r2SCAN predicts that rhombohedral sodium azide (uniaxial strain ∥ [0001]: +2%) has a mean lateral strain ε_lat of -0.768 %.
MACE-MPA-0 (machine-learned potential) predicts that TiNbCN (P4/mmm) has a lowest ω_opt(Γ) (< 0 if imaginary) of 168.6 1/cm.
PBE gives Sc2GaN3 (I4/mmm) (-4.5% strain along [001], no Poisson relaxation) a computed energy gap of 0.3 eV.
PBEsol gives Ni2Ga3 (P-3m1) (biaxial ε∥ = +1%, (0001) plane) a phonon-induced electrical resistivity parallel to the basal plane at 300 K of 6.886 μΩ-cm, a phonon-limited resistivity along the c axis at 300 K of 9.932 μΩ-cm, an EPC constant λ of 0.185 and an electronic mean free path ℓ at 300 K of 18.31 nm.
PBE0 predicts that cubic cadmium sulfide (F-43m) (biaxial ε∥ = +2%, (111) plane) has a computed energy gap of 2.7 eV. In experiments on unstrained CdS (sphalerite, F-43m), the band gap is 2.42 eV (298 K).
PBEsol gives GaBP2 (P-4m2) (remark: without LO-TO splitting) a highest-frequency Γ mode without LO–TO splitting of 677 1/cm.
GW (G₀W₀@PBE) predicts that InGa2AlP4 (P-4m2) has a computed lowest direct bandgap of 1.993 eV.
r2SCAN predicts that HfRh3 (Pm-3m) (biaxial ε∥ = -3.6%, (001) plane) has a D(E) averaged from about 0.2 eV below to about 0.2 eV above EF of 0.817 states/eV per atom, a mean magnitude of the group velocity on the Fermi surface of 4.660 10⁵ m/s, an isotropically averaged Drude plasma energy of 6.271 eV, a bare in-plane plasma frequency ωp,ab of 6.381 eV, an intraband plasma energy for polarisation parallel to the c axis of 6.044 eV and a ⟨ρλ⟩ (orientational average) of 7.036 10⁻¹⁶ Ω m².
GW (G₀W₀@PBE) gives ZnSiN2 (R3m) a computed lowest direct bandgap of 1.952 eV.
PET-OMAD-S (machine-learned potential) predicts that ordered K1.75Na0.25O (P-43m) has a highest Γ-point phonon frequency of the simulation cell of 299.0 1/cm.
PBEsol gives tantalum nitride (TaN) (P63/mmc) a V/N of 10 A^3/atom. Measurements on it find a volume of 9.89 Å³/atom (diffraction).
rSCAN predicts that Al (Fm-3m) (at 3 GPa) has a V/N of 16 A^3/atom. As measured, Al (Fm-3m) at ambient pressure has a volume of 16.41 Å³/atom (diffraction).
PBEsol gives ScGaAlN3 (I4mm) (remark: doubtful) a total (electronic + ionic) dielectric constant of 64.
LDA predicts that TiSiC2 (P-4m2) (remark: without LO-TO splitting) has a highest-frequency Γ mode without LO–TO splitting of 780 1/cm.
PBEsol predicts that barium disilicide (BaSi2) (P-3m1) (cell parameters taken from CaSi2) has a phonon-induced electrical resistivity parallel to the basal plane at 300 K of 17.54 μΩ-cm, a phonon-limited resistivity along the c axis at 300 K of 35.77 μΩ-cm, an EPC constant λ of 0.423 and an electronic mean free path ℓ at 300 K of 8.655 nm.
LDA predicts that ordered Si0.5Ge0.25Sn0.25 (P-4m2) (biaxial ε∥ = +1%, (001) plane) has a V/N of 24 A^3/atom.